PET-OMAD-S (machine-learned potential) gives NaBiS₂(11-20) (space group R-3m) (film thickness 12.2 Å) a γ_surf of 0.48 J/m^2.
rev-vdW-DF2 predicts that NbReS₃Te (space group P3m1) (remark: doubtful: the average over energy may be far from the value at the Fermi level itself, and can even change the other way) has a density of states N(E) averaged over approximately EF ± 0.4 eV of 0.628 states/eV per atom.
r2SCAN gives the (11-20) surface of delta-WN (space group P-6m2) (5.7 Å film) (remark: doubtful) a workfunction of 4.63 eV. Experiment gives WN (phase not stated) a work function of 5 eV (capacitor top electrode material).
BLYP predicts that alpha-Fe(110) (film thickness 8.0 Å) has a workfunction of 4.11 eV. When it is measured, the work function is 5.05 eV (bcc, single crystal, (110) face).
PBEsol gives a Zn-for-Co substitution (ZnCo) (4-fold site) in spinel Co₃O₄ (1/12 substitution) a cell parameter a of 7.992 angstrom, an average distance from the impurity site to the 4 nearest atoms of 1.939 angstrom and a change in cell volume per atom of 0.742 %.
PBEsol predicts that Nb2Cr2CN (space group P4mm) has a K0 of 298 GPa.
HSE06@PBE predicts that an ultrathin sheet of WSSe (space group P3m1) (3-layer slab) has a calculated minimum direct band gap of 1.096 eV. In the lab, WSSe (alloy, P63/mmc) shows an optical gap of 1.77 eV (1 layer, micro-photoluminescence peak).
PBEsol gives TaAsO(010) (space group P2₁/c) (film thickness 8.4 Å) a γ_surf of 1.04 J/m^2.
PBE gives monoclinic NaOH(010) (film thickness 8.4 Å) a calculated Eg of 2.65 eV.
PET-OMAD-S (machine-learned potential) gives TiMoN₂ (space group P-6m2) a cell volume per atom of 9.5 Å^3/atom.
PBEsol predicts that neutral antisite Au on the Ni sublattice (AuNi) (next to 1 Au, 3 Cu, 6 Ni and 4 Sn) in Ni₄AuCuSn₂ (space group R-3m) (supercell size: 32 atoms) has a density of states N(E) averaged over approximately EF ± 0.4 eV of 0.491 states/eV per atom.
PBEsol predicts that a neutral P vacancy (VP) (site 1 of 5) in InAl₆P₅As₂ (space group Imm2) (supercell size: 28 atoms) has a mean outward NN displacement Δr around the defect of -0.118 angstrom and a max. displacement of host atoms of 0.763 angstrom.